Simulation summary

[r²SCAN+rVV10] Ru2Ir3Sb5Te5 in Pc: magnetization M = 0.00 μ_B/atom
[r²SCAN+U] molybdenum trioxide in #161: magnetization M = 0.00 μ_B/atom
[r²SCAN+rVV10] BaLa3Y2Sb2Te4 in P4/mmm: magnetization M = 0.00 μ_B/atom
[r²SCAN+rVV10] La3AsTe3 in P213: magnetization M = 0.00 μ_B/atom
[r²SCAN+U] Na4Cr5O10 in #12 (remark: the magnetic order is undecided): magnetization M = 0.00 μ_B/atom
[r²SCAN] Ni2Cu2Zn3Sn in Pn-3m: magnetization M = 0.00 μ_B/atom
[r²SCAN] Zn2Al in #51: magnetization M = 0.00 μ_B/atom
[r²SCAN] Ba4LaIn2HfO10 in #123: magnetization M = 0.00 μ_B/atom
[r²SCAN+rVV10] AlTeI in Pnma: magnetization M = 0.00 μ_B/atom
[PBEsol] Zr2GeSiSe2 in #115: magnetization M = 0.00 μ_B/atom
[r²SCAN] W3Mo3Ga2 in P4mm: magnetization M = 0.00 μ_B/atom
[HSE06] CdCN2 in R-3m: magnetization M = 0.00 μ_B/atom
[r²SCAN] Ba4Ce4O11(O2) in Pm: magnetization M = 0.00 μ_B/atom
[r²SCAN+rVV10] NaLiMgSn2Se4 in #160: magnetization M = 0.00 μ_B/atom
[r²SCAN+rVV10] Cd2Zn3I8 in #11: magnetization M = 0.00 μ_B/atom
[SCAN] Hf12O23 in #1: magnetization M = 0.00 μ_B/atom
[r²SCAN] NaAg2MgZnGa3S8 in #3: magnetization M = 0.00 μ_B/atom
[r²SCAN] Fr2Pd3Se4 in #69: magnetization M = 0.00 μ_B/atom
[r²SCAN+rVV10] MgS5Cl4 in P1: magnetization M = 0.00 μ_B/atom
[r²SCAN+rVV10] SbP4 in C2/m: magnetization M = 0.00 μ_B/atom
[r²SCAN+rVV10] Zr3S4 in Cmmm: magnetization M = 0.00 μ_B/atom
[r²SCAN] La2Mn3O9 in #12: magnetization M = 0.00 μ_B/atom
[r²SCAN] SrPt in #225: magnetization M = 0.00 μ_B/atom
[r²SCAN] LiZr2Pd2 in #139: magnetization M = 0.00 μ_B/atom
[r²SCAN+rVV10] Sr5Y2O8 in Cmcm: magnetization M = 0.00 μ_B/atom
[r²SCAN] 2H-AuAlO2 in P63/mmc: magnetization M = 0.00 μ_B/atom
[r²SCAN+rVV10] Mg4SnAs4 in #63: magnetization M = 0.00 μ_B/atom
[r²SCAN] Lu15AgBi16O48 in #1: magnetization M = 0.00 μ_B/atom
[HSE06] Nd2GaAlO6 in #14 (remark: 4f moments left out): magnetization M = 0.00 μ_B/atom
[r²SCAN] ZrMnP in #62 (remark: the magnetic order is undecided): magnetization M = 0.70 μ_B/atom [expt.: net moment = 0.633 μB/atom (at 50 K, by magnetometry, on a single crystal)]
[r²SCAN+rVV10] Ti7Cd2Al2C4 in #164: magnetization M = 0.00 μ_B/atom
[r²SCAN+rVV10] tetragonal barium cyanamide: magnetization M = 0.00 μ_B/atom